CrMnSbO₆ in P4₂nm / r2SCAN / density 5.86 g/cm³ / E_compound − E_competing phases 6 meV/atom / E_coh 4.89 eV atom⁻¹
Rh₂SrH₇ in Fd3̄m / r2SCAN / mean atomic volume 8.6 Å³ per atom
MgZn3O4 in Pm-3m / r2SCANh / calculated smallest direct gap 4.24 eV / density 6.19 g/cm³ / E_compound − E_competing phases 72 meV/atom; vs observed: MgZn3O4 (alloy, P63mc): band gap = 3.83 eV (film, optical absorption)
Bi₂Yb₂Ba₂O in I4/mmm / r2SCAN+rVV10 / magnetic moment per atom 0.00 μB per atom
NbMgEuSrO₆ in Cm / r2SCAN / max. atomic moment 6.00 μB / magnetization 0.56 T / energy by which FM order is favored over the best competing order 3 meV per magnetic atom
CsAs₂F₇ in C2/m / r2SCAN / density 3.76 g/cm³ / E_compound − E_competing phases 20 meV/atom / E_coh 3.71 eV atom⁻¹
Ag₄KF₄ in Cmmm / PBE / enthalpy of formation -1.26 eV atom⁻¹
Cd₂MnBa₂As₂O₂ in I4/mmm / r2SCAN / enthalpy of formation -1.51 eV atom⁻¹
BeNiCo₃B₃ in Pm / PBEsol / magnetic moment per atom 0.00 μB per atom
Pd₂CaSb in Fm3̄m / PBE / shear modulus μ 14 GPa / tensile modulus 40 GPa
Bi3OF7 in Cm / HSE06 / enthalpy of formation -2.23 eV atom⁻¹
Cu₃Cs₃Sb₂ in R3̄m / r2SCAN / mean atomic volume 35.0 Å³ per atom
Cs₂C₇N₁₀ in P1 / r2SCAN+rVV10 / mean atomic volume 15.2 Å³ per atom
DyKS₂ in R3̄m / HSE06 (remark: 4f levels left out) / calculated energy gap 3.13 eV
Pb2Mn3O8 in C2/m / PBE / density 6.73 g/cm³ / E_compound − E_competing phases -56 meV/atom / E_coh 4.83 eV atom⁻¹
Zn₄CuAs₃ in Cm / HSE06 / calculated energy gap 0.21 eV
Cd₂NdLi in Fm3̄m / r2SCAN / compression modulus 46 GPa
Tc₂WCsAs₃ in P2₁/m / r2SCAN+rVV10 / mean atomic volume 25.3 Å³ per atom
Ce₃Si₂B₁₂ in Cmmm / r2SCAN / mean atomic volume 11.8 Å³ per atom
rock-salt thorium mononitride in Fm3̄m / r2SCANh / calculated energy gap 0.00 eV
VCo2Zn in Fm-3m / r2SCAN / density 8.34 g/cm³ / E_compound − E_competing phases -59 meV/atom / E_coh 4.05 eV atom⁻¹ / total DOS at the Fermi energy 0.35 per eV per atom
Gd2ZnGeO6 in P21/c / r2SCAN / compression modulus 184 GPa
MnO (manganese(II) oxide) in Cmcm / r2SCAN+U / density 4.64 g/cm³ / E_compound − E_competing phases 16 meV/atom; vs observed: MnO (Fm-3m): density = 5.39 g/cm³ (single crystal, 298 K)
RbAuTe in Pmma / PBE / mean atomic volume 38.8 Å³ per atom; vs observed: volume = 36.20 Å³/atom (diffraction)